Computed values

According to r²SCAN, trigonal ordered Al0.5Ga0.5N in P3m1, trigonal (remark: without LO-TO splitting) has a highest zone-center phonon of 723 cm⁻¹.
According to PET-OMAD-S (machine-learned potential), TiMoN2 in P-6m2 (remark: without LO-TO splitting) has a highest zone-center phonon of 605 cm⁻¹.
At the GGA-PBEsol level, t-hafnium oxide (-2% axial strain in the [001] direction) (remark: doubtful; without LO-TO splitting) shows a highest zone-center phonon of 686 cm⁻¹. In experiments on unstrained HfO2 (P21/c), the highest zone-centre phonon is 773 cm⁻¹ (Raman scattering).
According to PET-MAD-S 1.6 (machine-learned potential), HfSi3C2Ge2 in Cm (remark: without LO-TO splitting) has a highest zone-center phonon of 885 cm⁻¹.
According to GGA-PBEsol, a 2D sheet of GeSe (germanium selenide) (uniaxial strain of +4.8% parallel to the shortest primitive vector, no Poisson relaxation) (remark: without LO-TO splitting) has a highest zone-center phonon of 247 cm⁻¹.
According to PET-OMAD-S (machine-learned potential), tetragonal ordered AgGa0.5Al0.5S2 in I-4, tetragonal (remark: without LO-TO splitting) has a highest zone-center phonon of 420 cm⁻¹.
According to GFN1-xTB (tight binding), trigonal ordered Sn0.25Ge0.75 in P-3m1, trigonal (-0.8% (0001) biaxial strain) (remark: without LO-TO splitting) has a highest zone-center phonon of 247 cm⁻¹.
At the r²SCAN level, orthorhombic Al5GaP6 in Pmm2, orthorhombic (remark: without LO-TO splitting) shows a highest zone-center phonon of 464 cm⁻¹.